Computed values

A Br_Se center (site 1 of 4) in HfSeTe (space group No. 156) (sublattice concentration 1/16) was studied in rev-vdW-DF2, where its density of states within about 0.4 eV of the Fermi energy equals 0.266 states/eV per atom.

Within hybrid DFT (HSE06), Cu substituting for Mg (site 1 of 2) in beta-MgMoO4 (space group C2/m) (1 in 4) (remark: doubtful) is found to have a theoretical largest energy gap near the Fermi level of 3.521 eV. Measurements on undoped MgMoO4 (C2/m) find a band gap of 4.97 eV (single crystal, optical absorption edge).